DFT results

CdSn2O5 (Cmcm), (001)-oriented surface by DFT-r2SCAN -> γ_surf 1.02 J m⁻²
murdochite-type Ni6MnO8 (Fm-3m) by r²SCAN+U -> shear modulus of elasticity 96 GPa, tensile modulus 245 GPa
Ba2CuO3 (Immm), (001)-oriented surface by r²SCAN+rVV10 -> γ_surf 0.61 J m⁻²
SrSiN2 (P21/c) by r²SCAN+rVV10 -> average volume per atom 13.6 Å^3/atom; vs experimental value: volume = 13.81 Å³/atom (diffraction)